In the lab, unstrained Ni2SnZr2 (P4/mbm) shows a volume of 17.05 Å³/atom (diffraction). At the DFT-PBEsol level, orthorhombic Ni2SnZr2 (Cmmm, orthorhombic) (+0.75% biaxial strain parallel to (010)) shows a mean atomic volume of 17.3 Å^3/atom. According to DFT-PBEsol, rhombohedral Hg4Mg3S5Se2 (R3m, rhombohedral) (remark: without LO-TO splitting) has an ω_max(Γ) of 366 1/cm. At the DFT-PBEsol level, orthorhombic AsGa3NP (Imm2, orthorhombic) shows a polycrystalline shear modulus in the Voigt-Reuss-Hill approximation of 53.71 GPa, an E_VRH of 136.2 GPa, a Poisson's ratio (Voigt–Reuss–Hill average) of 0.268, an empirical Vickers hardness estimate of 8.110 GPa, a longitudinal sound speed in the polycrystalline material of 5.714 km s⁻¹ and a transverse elastic wave velocity in the polycrystal of 3.217 km s⁻¹. According to MACE-MPA-0 (machine-learned potential), tetragonal Hg3MgS4 (I-42m, tetragonal) has a lowest zone-center optical phonon frequency (negative if imaginary) of 29.81 1/cm. At the HSE12 level, orthorhombic Ir3Mg (Imm2, orthorhombic) shows a calculated band gap of 0.00 eV. According to r2SCAN-L, Co2RhAl (P4/mmm) has a net spin moment of 0.91 μB/atom. At the DFT (r2SCAN) level, tetragonal NbPt4 (I4/m, tetragonal) shows a ΔHf of -0.56 eV atom⁻¹. According to PET-MAD-S 1.6 (machine-learned potential), rhombohedral B5P3Sb2 (R3m, rhombohedral) has a stiffness matrix element C44 of 101.8 GPa, a Poisson's ratio (Voigt–Reuss–Hill average) of 0.180, an empirical Vickers hardness estimate of 17.32 GPa, a longitudinal sound speed in the polycrystalline material of 8.009 km s⁻¹, a transverse elastic wave velocity in the polycrystal of 5.005 km s⁻¹ and a Debye temperature ΘD from the average sound velocity of 678.5 K. At the HSEsol level, ZrNb3C4 (Pmmm) shows a density of states within about 0.2 eV of the Fermi energy of 0.283 states/eV per atom. At the optB86b-vdW level, Mg3Cd2ZnSe6 (P3m1) (on the lattice of Mg3Cd2ZnS6) shows a calculated minimum direct energy gap of 1.359 eV. According to SevenNet-0 (machine-learned potential), BaGeF (R-3m) has a mean atomic volume of 25.5 Å^3/atom. According to PET-OMAD-S (machine-learned potential), orthorhombic ScSi (Pnma, orthorhombic) (remark: without LO-TO splitting) has an ω_max(Γ) of 409 1/cm. According to DD-PBE0, trigonal Se2TeY2 (P-3m1, trigonal) has a calculated minimum direct energy gap of 2.252 eV. According to DFT (r2SCAN), orthorhombic Fe2Mn (Cmcm, orthorhombic) (+2.4% biaxial strain parallel to (100)) has a lowest zone-center optical phonon frequency (negative if imaginary) of 157.0 1/cm. At the DFT-PBEsol level, Ta3Nb2Zn (P4/mmm) shows a lowest zone-center optical phonon frequency (negative if imaginary) of 79.59 1/cm, a phonon-induced electrical resistivity parallel to the basal plane at 300 K of 19.29 micro-ohm cm, a c-axis resistivity due to electron-phonon scattering at 300 K of 51.80 micro-ohm cm, an e-ph coupling constant of 0.685 and an electron MFP at 300 K of 3.687 nm. According to DFT (LDA), tetragonal BeCd2HgTe4 (I-42m, tetragonal) has a transverse elastic wave velocity in the polycrystal of 1.723 km s⁻¹ and a Debye temperature ΘD from the average sound velocity of 185.4 K. At the BEEF-vdW level, cubic BCo3Sc (Pm-3m, cubic) shows a lowest zone-center optical phonon frequency (negative if imaginary) of 121.6 1/cm. According to HLE16, monoclinic Br6InK2Tl3 (C2, monoclinic) has a calculated minimum direct energy gap of 4.144 eV. According to SCAN+rVV10, trigonal Cd3MgS4 (P3m1, trigonal) (under uniaxial strain of +3% in the [0001] direction) has a calculated band gap of 1.77 eV. At the SCAN level, monoclinic HfO4Zr (Pc, monoclinic) (-0.5% biaxial strain parallel to (001)) shows a calculated band gap of 4.48 eV. At the DFT (LDA) level, trigonal BeS2SeZn2 (P3m1, trigonal) shows a calculated band gap of 1.78 eV. At the PET-MAD-S 1.6 (machine-learned potential) level, tetragonal AsCa4ClSSe (I-4m2, tetragonal) (under uniaxial strain of +1% in the [100] direction) shows a total energy per atom referenced to zero strain of 0.842 meV/atom and a tension-positive uniaxial stress of 1.024 GPa. At the PBEsol+D3(BJ)-ATM level, orthorhombic Be3CdS3Se (Pmm2, orthorhombic) shows a me* of 0.38 m_0. According to hybrid DFT (HSE06), cubic C3NTi4 (Pm-3m, cubic) (remark: without LO-TO splitting) has an ω_max(Γ) of 632 1/cm.